Computed values

In experiments on AlN (F-43m), a = 4.38 Å (zincblende, 298 K). In experiments on AlN (phase not stated), the density is 3.263 g/cm³ (ceramic, pore-free, grain boundary phase eliminated, buoyancy in water). Calculations on 3C-aluminium nitride with r²SCAN yield a cell length a of 4.377 angstrom, a D_calc of 3.247 g/cc, a mean nearest-neighbor separation of 1.895 angstrom and a minimum Al–neighbor distance d_min of 1.895 angstrom.
Calculations on trigonal ordered InTe0.25Se0.5S0.25 (#156) with SevenNet-l3i5+D3(BJ) (machine-learned potential) yield a mean atomic volume of 30.6 A^3/atom.
Calculations on rhombohedral BaAl2HfO6 (#155) with PBE yield a ΔH_f of -2.84 eV/atom.
Calculations on trigonal SnMoS4 (#156) with rev-vdW-DF2 yield a cell length a of 3.473 angstrom, a lattice constant c of 11.72 angstrom, a D_calc of 4.651 g/cc and a mean nearest-neighbor separation of 2.502 angstrom.
Calculations on tetragonal LaSc2S4I (#123) with PET-OMAD-S (machine-learned potential) yield a lowest q = 0 optical phonon frequency ν_opt (minus sign if imaginary) of 18.60 1/cm.
Calculations on Pd2Au3Ag (C2/m) (+0.5% biaxial strain in the (001) plane) with vdW-DF2 yield a N(E) within ~0.2 eV of E_F of 0.365 states/eV per atom, a strain-induced change in total energy of 0.313 meV per atom and a mean in-plane normal stress in the tension-positive convention of 0.570 GPa.
Calculations on BaSrTi2O6 (Fm-3m) (-3% uniaxial strain along [111]) with PBEsol yield a lowest q = 0 optical phonon frequency ν_opt (minus sign if imaginary) of -107.3 1/cm.
Calculations on rhombohedral CoAl2B6 (#166) with MACE-MPA-0 (machine-learned potential) yield a ΔH_f of 0.01 eV/atom.
Experimentally, NaNO3 (R-3c) has a volume of 12.50 Å³/atom (diffraction). Calculations on calcite-type nitrate of soda with PBE yield a mean atomic volume of 13.2 A^3/atom.
Calculations on alpha-Ti (P63/mmc) with PBEsol yield an ab-plane ρ × λ of 12.37 10⁻¹⁶ Ω m² and a ρλ along the c-axis of 9.752 10⁻¹⁶ Ω m².
Calculations on a 2D form of ordered Mo0.5W0.5Se2 with PBE yield a ΔH_f of -0.61 eV/atom.
With MS2, we obtain for trigonal Pt2Pd3Ge2V3 (#156) (remark: doubtful: it includes the strain energy of another functional's geometry) a ΔH_f of -0.05 eV/atom.
Calculations on hexagonal ordered InGa0.5Al0.5Se3 (#187) (external pressure of 1.5 GPa) with PBEsol yield a cell length a of 4.140 angstrom, a lattice constant c of 16.01 angstrom, a D_calc of 5.593 g/cc, a mean nearest-neighbor separation of 2.545 angstrom, a shortest In–neighbor distance in the first coordination shell of 2.772 angstrom and a d_max from In to its first coordination shell of 2.783 angstrom.
With r2SCAN+D3(BJ), we obtain for trigonal ordered MoS0.5Se1.5 (#156) (under biaxial strain of +2% in the (0001) plane) a cell length a of 3.332 angstrom, a lattice constant c of 12.72 angstrom, a D_calc of 6.254 g/cc, a mean nearest-neighbor separation of 2.501 angstrom, a shortest S–neighbor distance in the first coordination shell of 2.433 angstrom and a d_max from S to its first coordination shell of 2.433 angstrom.
Calculations on In2PAs (P3m1) (+2% biaxial strain in the (0001) plane) with PBEsol (remark: doubtful: differences from other cells or methods may come from unequal k-meshes, smearings or other settings; without LO-TO splitting) yield a highest phonon wavenumber at q = 0 (without LO–TO splitting) of 314 1/cm.
With MACE-MPA-0 (machine-learned potential), we obtain for orthorhombic NbTi3O8 (#25) an isotropic shear modulus μ (Hill approximation) of 25.35 GPa and an aggregate Young's modulus Y (VRH) of 70.03 GPa.
With PBEsol, we obtain for tetragonal InGe2TaO6 (#123) (remark: doubtful) a hole effective mass (harmonic mean over directions) of 0.661 m_0.
As measured, PbTiO3 (P4mm) at ambient pressure has a volume of 12.66 Å³/atom (90 K, diffraction). Calculations on tetragonal perovskite lead(II) titanate (external pressure of 5 GPa) with MACE-MPA-0 (machine-learned potential) yield a mean atomic volume of 12.6 A^3/atom.
With WC, we obtain for TaNbC (Cm) (remark: doubtful: it includes the strain energy of another functional's geometry) a relative energy E_rel (reference: Pm ordering) of -0.511 meV per atom.
With PBE+D3(BJ), we obtain for monoclinic HfPtS4 (#10) a ΔH_f of -0.99 eV/atom.
Calculations on alpha-caustic soda with HSE06@PBE yield a calculated E_g of 4.54 eV.
Calculations on Cr2PAs (Pmn21) (+3% uniaxial strain along [010], other dimensions held) with PBE (remark: doubtful) yield a spin polarisation in the vicinity of the Fermi level of 38.77 % and a strain-induced change in total energy of 7.956 meV per atom.
Calculations on tetragonal V2CN (#123) with LDA yield a lowest q = 0 optical phonon frequency ν_opt (minus sign if imaginary) of 215.4 1/cm.
Calculations on orthorhombic Ba2Sn3 (#71) with MACE-MPA-0 (machine-learned potential) yield a lowest q = 0 optical phonon frequency ν_opt (minus sign if imaginary) of 38.23 1/cm.